DFT results

Within r2SCAN meta-GGA, Cs3(CN)2Cl [P-3m1] is found to have a K0 of 17 GPa. Within r2SCAN+rVV10, antiperovskite BiCa3N is found to have a shear modulus G of 53.4 GPa and a modulus of elasticity in tension of 124 GPa. orthorhombic GeIr2O6 [No. 58] was studied in r2SCAN meta-GGA, where its volumetric mass density equals 9.93 g/cc, its energy relative to the most stable decomposition products equals 65 meV/atom, its cohesive energy Ec equals 5.08 eV/atom and its electronic DOS g(EF) equals 0.25 per eV per atom. Within r2SCAN+rVV10, monoclinic Mg2BO4H [No. 4] is found to have a heat of formation of -2.52 eV/atom. CaIrO3F [Pc] was studied in r2SCAN meta-GGA, where its heat of formation equals -1.98 eV/atom. Within r2SCAN+rVV10, AgAu6Zn2Al [P21] is found to have a heat of formation of -0.17 eV/atom. tetragonal Lu2CdN8O24 [No. 82] was studied in HSE06 hybrid DFT, where its volume per atom equals 18.5 Å³ per atom. FeScSb2O6 [P-1] was studied in r2SCAN+U+rVV10, where its calculated direct band gap equals 2.38 eV. rhombohedral Sb2Se3 [R-3m] was studied in G0W0 with spin-orbit coupling, where its calculated electronic band gap equals 0.21 eV. Measurements on Sb2Se3 (orthorhombic, Pnma) find a band gap of 1.2 eV. monoclinic SnPO3Cl3 [No. 12] was studied in r2SCAN meta-GGA (remark: the crystal is unstable), where its reaction energy for O2 evolution equals 5.21 eV per molecule. rhombohedral Ti2B2N [No. 166] was studied in r2SCAN meta-GGA, where its heat of formation equals -1.37 eV/atom. Within r2SCAN meta-GGA, tetragonal WVB2 [No. 109] is found to have a volumetric mass density of 11.03 g/cc, an energy relative to the most stable decomposition products of -14 meV/atom, a cohesive energy Ec of 6.95 eV/atom and an electronic DOS g(EF) of 0.41 per eV per atom. SnO2(N2O4) [Pca21] was studied in r2SCAN+rVV10, where its volumetric mass density equals 3.69 g/cc, its energy relative to the most stable decomposition products equals 78 meV/atom and its cohesive energy Ec equals 4.08 eV/atom. Within HSE06 hybrid DFT, monoclinic Ru3Sr4NaO12 [No. 14] is found to have a calculated electronic band gap of 1.26 eV. Within HSE06 hybrid DFT, orthorhombic Y3GeO7 [No. 20] is found to have a calculated direct band gap of 1.64 eV. Within r2SCAN meta-GGA, rhombohedral AuLuTe2 [No. 166] is found to have a net magnetic moment μ of 0.00 μB per atom. Within r2SCAN+rVV10, cubic Li6SbOF [No. 216] is found to have a volume per atom of 14.8 Å³ per atom. Within r2SCAN meta-GGA, monoclinic Al2GaBN4 [No. 4] is found to have a heat of formation of -1.24 eV/atom. Within r2SCAN meta-GGA, Mn4CN [P-6m2] is found to have a maximum local moment m_max of 3.25 Bohr magnetons, a magnetic polarization J of 0.00 T and a Fermi-level spin polarization magnitude of 0.00 %. Rb10MnGa9O20(OH)4 [P1] was studied in HSE06 hybrid DFT, where its calculated electronic band gap equals 1.90 eV. tetragonal Li7O2 [No. 139] was studied in r2SCAN meta-GGA, where its heat of formation equals -1.17 eV/atom. Within r2SCAN+rVV10, triclinic Sn3GaAs5 [No. 1] is found to have a heat of formation of -0.13 eV/atom. rhombohedral V3Ti4N8 [No. 166] (double counting: following, bands: pbesol, kelvin: 600) was studied in PBEsol+DMFT at 600 K, paramagnetic, where its DMFT spectral gap in the paramagnetic state equals 0.0 eV. Within r2SCAN+rVV10, GeB2Se5 [Pmmn] is found to have a volumetric mass density of 4.55 g/cc, an energy relative to the most stable decomposition products of 42 meV/atom and a cohesive energy Ec of 3.97 eV/atom. Within r2SCAN+U, monoclinic Mn3Li8GeO9 [No. 8] (remark: the magnetic order is undecided) is found to have a maximum local moment m_max of 3.94 Bohr magnetons, a magnetic polarization J of 0.26 T and an E(lowest non-FM order) − E(FM) of -145.1 meV per magnetic atom. tetragonal MoY2O5 [No. 84] was studied in r2SCAN meta-GGA, where its volume per atom equals 13.3 Å³ per atom. Within r2SCAN meta-GGA, Ga2GeSb [I-42d] is found to have a heat of formation of -0.03 eV/atom. trigonal tantala (Ta2O5) [No. 165] was studied in r2SCAN+rVV10, where its calculated direct band gap equals 2.67 eV. Experiment gives Ta2O5 (Amm2) a band gap of 4.0 eV (powder, diffuse reflectance). tetragonal Ti2Ba2O5 [No. 123] was studied in r2SCAN meta-GGA, where its volume per atom equals 14.4 Å³ per atom. Within r2SCAN meta-GGA, triclinic In3C2 [No. 2] is found to have a volumetric mass density of 5.93 g/cc, a cohesive energy Ec of 4.46 eV/atom and an electronic DOS g(EF) of 0.28 per eV per atom. tetragonal MnCoO4 [No. 109] was studied in r2SCAN meta-GGA, where its volume per atom equals 8.8 Å³ per atom. cubic Ga3Ni8Ti5 [No. 221] was studied in DFT (PBEsol), where its volume per atom equals 12.6 Å³ per atom.